Calculated properties

Crystal  Space group  Functional  Remark  Result  measured
bismuth telluroiodide  P3m1  rev-vdW-DF2  -  theoretical band gap Eg 1.11 eV  band gap 0.36 eV (trigonal polar layered, optical spectroscopy)
BaV₆O₁₁  P6₃/mmc  r2SCAN+U, at 300 K with vibrations  -  volume per atom 11.0 Å^3/atom  -
Sn₄As₃  R3̄m  optB88-vdW  without LO-TO splitting  highest phonon wavenumber at q = 0 (without LO–TO splitting) 163 1/cm  Sn4As3 (R3m): highest zone-centre phonon 178 cm⁻¹ (single crystal, polarized Raman)
B1 rubidium chloride  -  RPBE  -  rigidity modulus μ of the isotropic aggregate 6.44 GPa; isotropic modulus of elasticity E 16.2 GPa; aggregate Poisson's ratio 0.255; elastic modulus C11 22.6 GPa; elastic modulus C12 5.2 GPa; elastic modulus C13 5.2 GPa  shear modulus 7.8 GPa, Young's modulus 19.73 GPa (NaCl structure, polycrystal, 298 K, Voigt-Reuss-Hill average of single-crystal constants, from single-crystal elastic constants), Poisson's ratio 0.268 (298.15 K), C11 36.589 GPa (NaCl type, single crystal, 298 K, adiabatic), C12 6.2 GPa (single crystal, 300 K)